Simulation summary

CrB-type niobium monoboride
functional: PET-OMat-S (machine-learned potential)
volume: 11.6 Å³/atom
experiment: volume = 11.39 Å³/atom (diffraction)

ScGaAl2N4 (P4mm), -1% uniaxial strain along [001]
functional: PET-MAD-S 1.6 (machine-learned potential)
volume: 9.3 Å³/atom

In4Sb3P (P-43m)
functional: DFT (PBEsol)
volume: 32.2 Å³/atom

trigonal InAuPdSn (P3m1)
functional: DFT (PBEsol)
volume: 20.8 Å³/atom